| crystal | space group | method | result | lab value |
|---|---|---|---|---|
| 4H-SrMnO3 | P63/mmc | r2SCAN+U | pressure coefficient of the band gap dE_g/dP 18.8 meV/GPa; calculated band gap volume deformation potential -2.62 eV; calculated aV (lowest direct gap) -2.62 eV; logarithmic derivative of the magnetic moment with respect to volume 0.40; incompressibility K 140 GPa | bulk modulus 115.6 GPa (4-layer polytype, powder, synchrotron XRD in diamond anvil cell) |
| LaAuO3 | Pbcm | r²SCAN | pressure coefficient of the band gap dE_g/dP 15.2 meV/GPa; calculated band gap volume deformation potential -1.70 eV; calculated aV (lowest direct gap) -1.69 eV; incompressibility K 111 GPa | - |
| C32H28N4NiO8 | P-1 | r2SCAN+rVV10 | pressure coefficient of the band gap dE_g/dP -76.0 meV/GPa; calculated band gap volume deformation potential 0.95 eV; calculated aV (lowest direct gap) 0.82 eV; incompressibility K 12.4 GPa | - |
| C10Cs | Im-3 | r²SCAN | pressure coefficient of the band gap dE_g/dP -34.8 meV/GPa; calculated band gap volume deformation potential 1.05 eV; calculated aV (lowest direct gap) 1.06 eV; incompressibility K 30.3 GPa | - |
| BaO12P4Rb2 | I-4 | r²SCAN | pressure coefficient of the band gap dE_g/dP 114 meV/GPa; calculated band gap volume deformation potential -2.62 eV; calculated aV (lowest direct gap) -2.27 eV; incompressibility K 23.1 GPa | - |
| Cl6Rb3Tl | P2_1/c | r2SCAN+rVV10 | pressure coefficient of the band gap dE_g/dP 12.8 meV/GPa; calculated band gap volume deformation potential -0.25 eV; calculated aV (lowest direct gap) -0.25 eV; incompressibility K 19.1 GPa | - |
| Ag2CoF6 | P21/c | r2SCAN+U | pressure coefficient of the band gap dE_g/dP -29.0 meV/GPa; calculated band gap volume deformation potential 0.82 eV; calculated aV (lowest direct gap) 0.59 eV; logarithmic derivative of the magnetic moment with respect to volume -0.05; incompressibility K 28.5 GPa | - |
| AgCN | R3m | r2SCAN+rVV10 | pressure coefficient of the band gap dE_g/dP -168 meV/GPa; calculated band gap volume deformation potential 2.70 eV; calculated aV (lowest direct gap) 2.69 eV; incompressibility K 16.1 GPa | - |
| F4SnZn | P-1 | r²SCAN | pressure coefficient of the band gap dE_g/dP -123 meV/GPa; calculated band gap volume deformation potential 4.18 eV; calculated aV (lowest direct gap) 4.18 eV; incompressibility K 34.1 GPa | - |
| AsBiCoO5 | P-1 | r2SCAN+U | pressure coefficient of the band gap dE_g/dP -3.3 meV/GPa; calculated band gap volume deformation potential 0.22 eV; calculated aV (lowest direct gap) 0.38 eV; logarithmic derivative of the magnetic moment with respect to volume 0.01; incompressibility K 66.6 GPa | - |
| LiBaPO4 | P31c | r²SCAN | pressure coefficient of the band gap dE_g/dP 41.6 meV/GPa; calculated band gap volume deformation potential -3.04 eV; calculated aV (lowest direct gap) -3.04 eV; incompressibility K 73.1 GPa | - |
| CH8CuN2O5P2 | C2/c | r2SCAN+rVV10 | pressure coefficient of the band gap dE_g/dP -61.0 meV/GPa; calculated band gap volume deformation potential 1.17 eV; calculated aV (lowest direct gap) 1.20 eV; logarithmic derivative of the magnetic moment with respect to volume 0.04; incompressibility K 19.2 GPa | - |